Lattice constant a: calculated and measured

Nb9Co4Ge (I4/mcm). Calculations give 13.21 Å with PBE. Experiment gives 13.278 Å (diffraction).

GdCu2In (Fm-3m). Calculations give 6.572 Å with PBEsol. Experiment gives 6.641 Å (diffraction).

hexagonal YGaO3 (P63cm). Calculations give 6.05 Å with HSE06, 6.052 Å with r2SCAN and 6.037 Å with PBEsol. In the lab it is 6.065 Å (high-temperature hexagonal, LuMnO3 type, quenched from 1950 C).

C15 EuPt2. Calculations give 7.66 Å with PBEsol. Experiment gives 7.731 Å (diffraction) and 7.641 Å (diffraction).

antiperovskite AlY3C. Calculations give 4.837 Å with PBEsol and 4.888 Å with r2SCAN. Measurements give 4.89 Å (perovskite).

SmCo3B2 (P6/mmm). Calculations give 5.048 Å with PBEsol. In the lab it is 5.101 Å (298 K) and 5.079 Å (298 K).

alpha-AlPO4. Calculations give 4.987 Å with PBEsol. In the lab it is 4.942 Å (berlinite, α-quartz type) and 4.943 Å (berlinite (trigonal)).

NdCu2Ge2 (I4/mmm). Calculations give 4.09 Å with PBEsol. Measurements give 4.129 Å (CeAl2Ga2 type).